| compound | space group | case | theory | volume per atom [Å³ per atom] | measured |
|---|---|---|---|---|---|
| rock-salt thallium(I) chloride | - | - | r²SCAN+rVV10 | 32.2 | TlCl (Pm-3m): volume = 29.68 Å³/atom (diffraction) |
| CaMgGa | P-62m | - | r2SCAN | 24.1 | - |
| Mg2Pt3Ge | R-3m | - | r2SCAN | 16.6 | - |
| PbZn2SnO6 | R-3 | - | r²SCAN+rVV10 | 11.7 | - |
| Na2O (sodium oxide) | Fm-3m | - | r2SCAN | 13.8 | volume = 14.25 Å³/atom (diffraction) |
| BaIn2SiSe6 | I422 | - | r²SCAN+rVV10 | 30.7 | - |
| Pt2B2O | I4/mmm | - | PBE | 14.3 | - |
| half-Heusler MgCuSn | - | - | r2SCAN | 19.6 | volume = 20.09 Å³/atom (diffraction) |
| Ti4N5 | C2/m | - | r2SCAN | 10.3 | - |
| trigonal yttrium oxyfluoride | - | - | r2SCAN | 13.1 | volume = 13.10 Å³/atom (diffraction) |
| Na3TaBr2F6 | P-1 | - | r²SCAN+rVV10 | 18.6 | - |
| LaTiGe | I4/mmm | - | r²SCAN+rVV10 | 23.6 | - |
| beta-lead(II) phosphate | R-3m | - | r²SCAN+rVV10 | 13.3 | Pb3(PO4)2 (C2/c): volume = 15.05 Å³/atom (diffraction) |
| NaRh2ZnAs | I4/mmm | - | r²SCAN+rVV10 | 16.5 | - |
| Ba2Sr2Cu13 | R-3m | - | PBE | 22.4 | - |
| Hf(HPO3)2 | P21/c | - | r²SCAN+rVV10 | 14.7 | - |
| ThNiPN | P4/nmm | - | r2SCAN | 16.4 | - |
| CoNiGaGe | P21 | - | r2SCAN | 12.1 | - |
| GaAlO3 | Pna21 | - | r2SCAN | 9.6 | - |
| KNaO | Cm | - | r2SCAN | 17.1 | - |
| hexagonal Pd2Ge | P-62m | - | r2SCAN | 15.1 | - |
| Pb2OF2 | P42/nmc | - | r2SCAN | 19.2 | volume = 19.02 Å³/atom (diffraction) |
| PdS6Cl2 | R-3m | no spin | vdW-DF3-opt2 | 28.1 | - |
| SmRu2Al2B | P4/mmm | - | r2SCAN | 16.1 | - |